DFT results

rVV10 gives a 2D sheet of vanadium diselenide (space group R3m) (N = 3 layers) a work function φ of 5.4 eV. In the lab, VSe2 (P-3m1) shows a work function of 5 eV (film, 1 layer, 300 K, synchrotron photoemission).
DFT (r2SCAN) gives a (10$\bar{1}$1)-oriented Al$_3$Ga$_2$ surface (space group R$\bar{3}$m) (t$_{film}$ = 7.5 Å) a mean NN distance of 2.636 Å, a z$_{max}$ − z$_{min}$ of the slab's atomic positions of 6.891 Å and a min. internuclear distance of 2.589 Å.
HLE16 gives AlGa$_2$PAs$_2$ (space group Imm2) an electron band mass of 0.11 mₑ.
DFT (r2SCAN) gives the (10-11) surface of Yb5Si3 (space group P63/mcm) (9.5 Å film) (remark: doubtful) a surface formation energy of 1.0 J m⁻².
M06-SX predicts that a Ti$_\text{Sr}^{0}$ center in TiSrF$_5$ (space group C2/c) (supercell of 28 atoms) has a calculated largest E$_g$ near the Fermi energy of 4.288 eV, a calculated occupied-unoccupied gap of 2.124 eV, a total magnetic moment per cell of 6 Bohr magnetons and a maximum local spin moment of 1.701 Bohr magnetons.
DFT (r2SCAN) gives a neutral Ni vacancy (next to 5 Au, 3 In and 3 Ni) in PdNi3Au3In3 (space group P3m1) (30-atom cell) an average nearest-neighbor outward relaxation at the defect site of -0.035 Å and a maximum host-atom displacement of 0.172 Å.
DFT-PBEsol gives PdPt$_2$Fe$_8$Mn (space group Pm) (remark: not the ground state) a density of electronic states g(E) within roughly 0.4 eV on either side of the Fermi level of 1.250 states/eV per atom, a spin polarisation in the vicinity of the Fermi level of -24.25 % and a maximum local spin moment of 3.092 Bohr magnetons.
AM05+SOC gives a Ge$_\text{Al}$ center (site 2 of 3) in Al$_5$Co (space group P$\bar{3}$m1) (on 1 of 20 sublattice sites) a density of electronic states g(E) within roughly 0.4 eV on either side of the Fermi level of 0.529 states/eV per atom, a total magnetic moment per cell of 1.636 Bohr magnetons, a maximum local spin moment of 0.459 Bohr magnetons and a maximum on-site orbital magnetic moment (absolute value) of 0.016 Bohr magnetons.
DFT-PBEsol gives the (101) surface of Zr4NbGa3 (space group I4/mcm) (9.4 Å film) a density of electronic states g(E) within roughly 0.2 eV on either side of the Fermi level of 1.066 states/eV per atom.
DFT (r2SCAN) gives a thin (101)-oriented layer of AgTi (≈14-Å-thick layer) a work function φ of 4.1 eV.
DFT (r2SCAN) gives a neutral B interstitial in NaBa3N (space group P63/mmc) (30-atom cell) a maximum host-atom displacement of 1.076 Å.
MACE-MPA-0 (machine-learned potential) gives Mo$_5$V$_2$ (space group C2/m) (remark: without LO-TO splitting) an ω$_{max}$(Γ) of 279 cm-1.